{"formula": "Sb3Cl14Br", "sg": "I4/m", "xc": "MACE-MPA-0+D3(BJ) (machine-learned potential)", "cell volume per atom [Å^3/atom]": 29.7}
{"formula": "InGa3As2P2", "sg": "Pmm2", "xc": "HSE", "computed energy band gap [eV]": 1.51}
{"formula": "Sn4S2OSe3Te2", "sg": "Pm", "case": "+0.8% biaxial strain in the (001) plane", "xc": "r2SCAN+rVV10", "cell volume per atom [Å^3/atom]": 25.7}
{"formula": "SiC", "sg": "P-3m1", "xc": "PET-OMAD-S (machine-learned potential)", "remark": "without LO-TO splitting", "highest phonon wavenumber at q = 0 (without LO–TO splitting) [cm-1]": 971, "observed": "SiC (3C (zinc blende), F-43m): highest zone-centre phonon = 797.5 cm⁻¹ (292 K, FTIR reflectance)"}